Computed values

1. Mg2SSe (R-3m), +1% biaxial strain in the (0001) plane, other dimensions held: DFT-PBEsol energy relative to the unstrained cell 1.954 meV/atom, mean in-plane stress, positive in tension 1.679 GPa
2. B2 CoGa (Pm-3m), +2% uniaxial strain along [001]: DFT-PBEsol volume 11.7 Å³/atom; vs lab value: unstrained CoGa (Pm-3m): volume 11.92 Å³/atom (diffraction)